First-principles data

GGA-PBEsol run on AlYSe₃ [Imma, orthorhombic] finished: cell volume per atom = 22.9 Å³ per atom
rigid-ion Morse (force field) run on MgGeO3 [R32] finished: cell volume per atom = 9.8 Å³ per atom; vs expt.: MgGeO3 (C2/c): volume 10.88 Å³/atom (293 K, diffraction)
LDA run on SnPb₂S₃ [Immm, orthorhombic] finished: cell volume per atom = 24.6 Å³ per atom
PET-OMAD-S (machine-learned potential) run on Ru₂TiHfO₈ [P2/m, monoclinic], uniaxial [100] strain of +1.2% finished: cell volume per atom = 11.0 Å³ per atom
GGA-PBEsol run on Ni₉PtFe₂ [P4/mmm, tetragonal], (001) plane strained biaxially by +2% finished: cell volume per atom = 11.1 Å³ per atom
MEAM (force field) run on FeCoNi [P3m1], +2% uniaxial strain along [0001] finished: cell volume per atom = 11.4 Å³ per atom
LDA run on cubic Laves phase V₂Zr, (001) plane strained biaxially by -1.2% finished: cell volume per atom = 15.4 Å³ per atom; vs expt.: unstrained V2Zr (Fd-3m): volume 17.01 Å³/atom (diffraction)
r²SCAN run on cubic CsPbF3 [Pm-3m], +1.5% uniaxial strain along [001] finished: cell volume per atom = 22.8 Å³ per atom; vs expt.: unstrained CsPbF3 (Pm-3m): volume 21.77 Å³/atom (diffraction)
PET-OMat-S (machine-learned potential) run on In₅N₂P₃ [Cm, monoclinic] finished: cell volume per atom = 22.1 Å³ per atom
GGA-PBE run on AlGa₂N₃ [P3m1, trigonal] finished: cell volume per atom = 11.4 Å³ per atom
GGA-PBEsol run on SnSi₂O₆ [C2, monoclinic], uniaxial [001] strain of -2% finished: cell volume per atom = 14.0 Å³ per atom
GGA-PBEsol run on LiPt6Pd [P4/mmm], -3% uniaxial strain along [001] finished: cell volume per atom = 14.3 Å³ per atom
PBE+U run on Au₇Gd₂Mg₉Sr₂ [P4̄m2, tetragonal] finished: cell volume per atom = 23.7 Å³ per atom
PET-MAD-S 1.6+D3(BJ) (machine-learned potential) run on BiAsSeTe₂ [R3m, rhombohedral] finished: cell volume per atom = 29.6 Å³ per atom
GGA-PBEsol run on elemental iron [Fm3̄m, cubic], (110) plane strained biaxially by +3% finished: cell volume per atom = 10.4 Å³ per atom; vs expt.: unstrained Fe (Fm-3m): volume 11.58 Å³/atom (diffraction)
r²SCAN run on TaLaSr₂O₆ [P4/mmm, tetragonal] finished: cell volume per atom = 16.2 Å³ per atom
GFN1-xTB (tight binding) run on GaIn₂P₂As [P3m1, trigonal], (101̄0) plane strained biaxially by +3% finished: cell volume per atom = 25.9 Å³ per atom
GFN1-xTB (tight binding) run on InB7N8 [Cmm2], at 8 GPa finished: cell volume per atom = 8.6 Å³ per atom
SevenNet-0 (machine-learned potential) run on CuCo₄ [Cm, monoclinic] finished: cell volume per atom = 11.1 Å³ per atom
GGA-PBE run on Mg7Mn [Fm-3m] (remark: not the ground state) finished: cell volume per atom = 21.4 Å³ per atom
LDA run on W₃V₂Zr [Cmmm, orthorhombic] finished: cell volume per atom = 15.2 Å³ per atom
r²SCAN run on V₂Hf₂CN₃ [C2/m, monoclinic], (100) plane strained biaxially by +1% finished: cell volume per atom = 10.6 Å³ per atom
LDA run on Be3Cu [C2/m], -1% biaxial strain in the (010) plane finished: cell volume per atom = 8.3 Å³ per atom
GGA-PBE run on ZnMg₅O₆ [Cmmm, orthorhombic] finished: cell volume per atom = 9.7 Å³ per atom
SevenNet-0 (machine-learned potential) run on Hf₃Si₃N₈ [C2, monoclinic] finished: cell volume per atom = 11.8 Å³ per atom
GGA-PBEsol run on Pb₃SSeTe [Imm2, orthorhombic] finished: cell volume per atom = 29.1 Å³ per atom
PET-OMat-S (machine-learned potential) run on Al₂Ga₂SbPAs₂ [C2, monoclinic] finished: cell volume per atom = 24.4 Å³ per atom
rev-vdW-DF2 run on tin dibromide [P3̄m1, trigonal] finished: cell volume per atom = 34.0 Å³ per atom
PBE+D3(BJ) run on ReMoS₂Se₂ [P3m1, trigonal] finished: cell volume per atom = 18.1 Å³ per atom
SevenNet-l3i5 (machine-learned potential) run on Cu2IrAg [C2/m] finished: cell volume per atom = 14.2 Å³ per atom
PET-OMAD-S+D3(BJ) (machine-learned potential) run on TaNO [C2/m, monoclinic], uniaxial [010] strain of +1.5% finished: cell volume per atom = 13.3 Å³ per atom; vs expt.: unstrained TaNO (C2/m): volume 13.51 Å³/atom (diffraction)
rev-vdW-DF2 run on Sn₂NbS₃Se₃ [P3m1, trigonal], (0001) plane strained biaxially by -4.5% finished: cell volume per atom = 22.2 Å³ per atom